SbOI (P4/nmm) by r²SCAN+rVV10 => calculated minimum direct energy gap 1.80 eV
Ti<sub>4</sub>C<sub>3</sub>N (I4/mmm) by DFT-r2SCAN => formation energy per atom -1.26 eV/atom
CsIO<sub>3</sub> (Pmn2<sub>1</sub>) by G0W0 with spin-orbit coupling => calculated VBM–CBM gap 5.09 eV [lab value: CsIO3 (R3m): band gap = 4.2 eV (powder)]
SbAsO4 (P21/m) by r²SCAN, of the electrons alone => birefringence Δn 0.254, refr. index 1.979
WRe<sub>4</sub>N (P3m1) by DFT-r2SCAN => cell volume per atom 13.3 Å³ per atom
TlBi<sub>3</sub>O<sub>4</sub>I<sub>2</sub> (Amm2) by DFT-r2SCAN => calculated density 8.18 g cm⁻³, E<sub>compound</sub> − E<sub>competing</sub> phases 34 meV atom⁻¹, E<sub>coh</sub> 3.39 eV/atom
Li<sub>3</sub>Ta<sub>2</sub>VO<sub>9</sub> (P3c1) by DFT-r2SCAN => r2SCAN electronic dielectric constant 5.20
LaGaO<sub>3</sub> (I4/mcm) by DFT-r2SCAN => high-frequency dielectric constant ε<sub>∞</sub> 4.68, lowest Γ-point optical vibrational wavenumber -93 cm^-1, highest zone-centre vibrational frequency including the LO shift 731 cm^-1
spinel-type Li<sub>2</sub>MoO<sub>4</sub> by DFT-r2SCAN => formation energy per atom -2.31 eV/atom [lab value: Li2MoO4 (R-3): formation enthalpy = -1520 kJ/mol (298.15 K, National Bureau of Standards evaluation of thermochemical measurements)]
Si<sub>3</sub>P<sub>2</sub> (P3m1) by DFT-r2SCAN => calculated density 2.29 g cm⁻³, E<sub>compound</sub> − E<sub>competing</sub> phases 42 meV atom⁻¹, E<sub>coh</sub> 4.26 eV/atom
monoclinic ZrO<sub>2</sub> (P2<sub>1</sub>/c), temperature: 300 by Boltzmann equation in PET-OMAD (on a structure that the potential relaxed and DFT didn't) => κ-weighted median phonon MFP (MLIP, BTE, 300 K) 17.4 nm
KP<sub>4</sub>O<sub>6</sub>Cl (P6/mmm) by rev-vdW-DF2 => calculated density 2.67 g cm⁻³, E<sub>compound</sub> − E<sub>competing</sub> phases 89 meV atom⁻¹
(ClO2)PF6 (Cmm2), start: r²SCAN by G0W0 from r²SCAN => lowest direct QP gap from one-shot GW starting from r2SCAN 6.35 eV, difference between the direct and fundamental band gaps (G0W0 from r2SCAN) 0.01 eV
NaScS<sub>2</sub> (R-3m) by DFT-HSE06 => cell volume per atom 20.1 Å³ per atom
Na<sub>2</sub>ZrF<sub>6</sub> (P-31m) by DFT-r2SCAN => high-frequency dielectric constant ε<sub>∞</sub> 2.03, lowest optic-mode frequency ω<sub>opt</sub>,min 85 cm^-1, highest zone-centre vibrational frequency including the LO shift 596 cm^-1, dielectric factor 1/ε∞ − 1/ε0 in the Fröhlich coupling 0.321
In(NO<sub>3</sub>)<sub>2</sub>F (P-1) by r²SCAN+rVV10 => calculated density 3.34 g cm⁻³, E<sub>compound</sub> − E<sub>competing</sub> phases 8 meV atom⁻¹, E<sub>coh</sub> 3.89 eV/atom
ordered NaIn<sub>0.5</sub>Al<sub>0.5</sub>Te<sub>2</sub> (I-4) by DFT-HSE06 => calculated VBM–CBM gap 2.54 eV
SnICl (P63mc) by DFT-HSE06 => calculated VBM–CBM gap 2.82 eV
NbS<sub>2</sub>ICl (P-1) by optB86b-vdW => cell volume per atom 25.0 Å³ per atom
K<sub>2</sub>PtBr<sub>4</sub> (P4/mmm) by r²SCAN+rVV10 => lowest Γ-point optical vibrational wavenumber 56 cm^-1, highest zone-centre vibrational frequency including the LO shift 233 cm^-1
CsKAg (Cmcm) by DFT-r2SCAN => magnetic moment 0.00 μ_B/atom
TaO2F (P4/mmm) by r²SCAN, of the electrons alone, at long wavelengths => birefringence Δn 0.592, refr. index 2.043
Li<sub>3</sub>Ca<sub>4</sub>IrN<sub>4</sub> (Pmmm) by DFT-r2SCAN => cell volume per atom 15.7 Å³ per atom
Y<sub>5</sub>S<sub>4</sub> (R-3m) by DFT-r2SCAN => formation energy per atom -2.00 eV/atom